{"formula": "ZrW3S6Te2", "sg": "Imm2", "xc": "r2SCAN+D3(BJ)", "density of states within about 0.4 eV of the Fermi level [states/eV per atom]": 0.372}
{"formula": "orthorhombic WO3", "sg": "Pbcn", "case": "uniaxially strained by +1.2% along [001]", "xc": "hybrid DFT (HSE06)", "calculated smallest direct gap [eV]": 2.752, "lab value": "unstrained WO3 (P21/c): smallest direct gap = 3.5 eV (direct optical gap, photoelectrochemical)"}
{"formula": "GaCuZn2Se4", "sg": "Amm2", "xc": "DFT (PBEsol)", "reflectance at 589 nm [%]": 27.14, "refractive index at 589 nm": 3.036, "extinction coefficient at 589 nm": 0.615, "refractive index at 193 nm": 1.748, "extinction coefficient at 193 nm": 2.432}
{"formula": "Ni3PdPtCr5", "sg": "Amm2", "xc": "DFT (r2SCAN)", "remark": "doubtful", "density of states within about 0.2 eV of the Fermi level [states/eV per atom]": 0.879, "spin polarisation near the Fermi level [%]": 10.64, "largest spin moment on one atom [μB]": 3.132}
{"formula": "NbZrHf2S8", "sg": "P3m1", "case": "+1.6% uniaxial deformation along [1-100], cell otherwise fixed", "xc": "r2SCAN+D3(BJ)", "mean distance to the nearest neighbour [Å]": 2.529, "shortest distance from Zr to its first shell of neighbours [Å]": 2.545, "longest distance from Zr to its first shell of neighbours [Å]": 2.556}
{"formula": "Cu2Ag2Co3", "sg": "C2/m", "xc": "MACE-MPA-0 (machine-learned potential)", "formation energy [eV per atom]": 0.20}
{"formula": "HgCd3S4", "sg": "Pmm2", "xc": "DFT (r2SCAN)", "volume [Å³ per atom]": 25.7}
{"formula": "RhRuHf4", "sg": "P4/mmm", "xc": "DFT (PBEsol)", "volume [Å³ per atom]": 17.9}
{"formula": "Al3Ir2Nb", "sg": "P4/mmm", "xc": "PET-OMat-S (machine-learned potential)", "remark": "without LO-TO splitting", "highest zone-center phonon frequency [cm⁻¹]": 405}
{"formula": "SnPb3S4", "sg": "Pm-3m", "xc": "PET-MAD-S 1.6 (machine-learned potential)", "bulk modulus [GPa]": 57}
{"formula": "36H-SiC", "case": "(0001) biaxial strain, ε = -0.75%", "xc": "DFT (r2SCAN)", "mean electron effective mass [electron masses]": 0.51, "lab value": "unstrained SiC (phase not stated): electron mass = 0.6 m_e (mean value)"}
{"formula": "Al4AuCo3", "sg": "P3m1", "xc": "v2-sregTM", "net magnetic moment [μB per atom]": 0.55}
{"formula": "In2PdNi2", "sg": "P3m1", "xc": "DFT (PBEsol)", "bulk modulus [GPa]": 129}
{"formula": "MnLiSbO", "sg": "Pmma", "case": "lattice fixed to that of LiMnAsO", "xc": "PBEsol+DMFT", "largest lasting moment of a d shell in the paramagnet [μB]": 3.457, "largest instantaneous moment of a d shell [μB]": 3.655}
{"formula": "NiLaBaSbO6", "sg": "Cm", "xc": "PBEsol+DMFT", "largest lasting moment of a d shell in the paramagnet [μB]": 1.852, "largest instantaneous moment of a d shell [μB]": 1.895}
{"formula": "GaPtMo", "sg": "Cmmm", "case": "uniaxially strained by +1% along [100]", "xc": "MS-PBEl", "density of states within about 0.2 eV of the Fermi level [states/eV per atom]": 0.570}
{"formula": "ZrS2", "sg": "P6_3/mmc", "xc": "rev-vdW-DF2", "density of states within about 0.2 eV of the Fermi level [states/eV per atom]": 0.242}
{"formula": "W3VSe7Te", "sg": "P3m1", "xc": "rVV10", "net magnetic moment [μB per atom]": 0.07}
{"formula": "HgNa4P2", "sg": "R-3m", "case": "uniaxially strained by +1.5% along [0001]", "xc": "HSE06@PBE", "calculated band gap [eV]": 1.55}
{"formula": "Y2NP", "sg": "P4/nmm", "case": "at 2 GPa", "xc": "DFT (r2SCAN)", "density of states within about 0.2 eV of the Fermi level [states/eV per atom]": 0.044}
{"formula": "C14H14N4Se6", "sg": "P-1", "xc": "SOGGA", "calculated band gap [eV]": 0.00}
{"formula": "NbTlNa2O4", "sg": "I-42m", "xc": "mTASK", "hole mass (harmonic mean over directions) [m_e]": 2.085}
{"formula": "NiIrFeV", "sg": "Pmmm", "case": "(001) biaxial strain, ε = -0.5%", "xc": "DFT (LDA)", "remark": "doubtful", "calculated band gap [eV]": 0.00}
{"formula": "Co6USc3Ge2", "sg": "P3m1", "case": "(0001) biaxial strain, ε = +3%", "xc": "hybrid DFT (HSE06)", "density of states within about 0.4 eV of the Fermi level [states/eV per atom]": 0.494, "energy relative to the unstrained cell [meV/atom]": 15.92, "mean in-plane stress, positive in tension [GPa]": 6.178}
{"formula": "Al6Ag2NiMo", "sg": "Amm2", "case": "uniaxially strained by -2% along [100]", "xc": "DFT (r2SCAN)", "lattice constant a [Å]": 4.391, "lattice constant b [Å]": 4.438, "lattice constant c [Å]": 15.19, "density [g/cm³]": 5.973, "mean distance to the nearest neighbour [Å]": 2.580, "shortest distance from Al to its first shell of neighbours [Å]": 2.455}
{"formula": "HgZnCuBS4", "sg": "I-4", "xc": "hybrid DFT (HSE06)", "mean electron effective mass [electron masses]": 0.22}
{"formula": "2H-TaS2", "sg": "P63/mmc", "case": "+1% biaxial strain in the (0001) plane", "xc": "rVV10", "volume [Å³ per atom]": 20.1, "lab value": "unstrained TaS2 (P63/mmc): volume = 19.18 Å³/atom (diffraction)"}
{"formula": "Cr2TaB4", "sg": "Immm", "xc": "r2SCAN-L", "remark": "doubtful: it includes the strain energy of another functional's geometry", "formation energy [eV per atom]": -0.48}
{"formula": "VTiO3", "sg": "Pm-3m", "xc": "PET-OMat-S (machine-learned potential)", "remark": "not the ground state; without LO-TO splitting", "highest zone-center phonon frequency [cm⁻¹]": 584}
{"formula": "BaMg2Si2O7", "sg": "C2/c", "case": "+1% uniaxial strain along [100]", "xc": "DFT (r2SCAN)", "hole mass (harmonic mean over directions) [m_e]": 5.536, "energy relative to the unstrained cell [meV/atom]": 0.288, "uniaxial stress, positive in tension [GPa]": 0.704}
{"formula": "KCsGe2H6", "sg": "Pm", "xc": "hybrid DFT (HSE06)", "bulk modulus [GPa]": 10}
{"formula": "In3Al4AsBi6", "sg": "R3m", "xc": "DFT (r2SCAN)", "formation energy [eV per atom]": -0.06}